DFT results

formula; space group; system; method; computed energy gap [eV]; expt.
Ge5Si10C; #156; -; rMS-RPBEl; 0.0; -
Sn6H18F2N2Pd; C2/m; -; rVV10; 1.9; -
Ni3CuInBi; #187; -; HISS+SOC; 0.0; -
BaCaZnP2; #36; -; SG4; 0.5; -
C6H4ClNO2; #2; at 4.5 GPa; HISS; 4.5; -
YRuPO; #129; +1% biaxial strain in the (001) plane; r²SCAN; 0.0; -
Fe3B; #121; -3% biaxial strain in the (001) plane; GGA-PBEsol; 0.0; -
HfVCoSi2; #119; -; HSE06; 0.0; -
ScPt2Au; P4/mmm; -; GGA-PBEsol; 0.0; -
Ag2CO3; #11; -1% uniaxial strain along [001]; HSE06; 2.1; Ag2CO3 (P21/m): optical gap = 2.36 eV (from a Tauc plot for an indirect gap, at an unstated temperature, by diffuse reflectance, on a powder)
MnNi3Se2S2; #35; on the lattice of CoNi3Se2S2; MS1; 0.0; -
Pb2Zn2SeTe3; P-4m2; -; r²SCAN; 0.3; -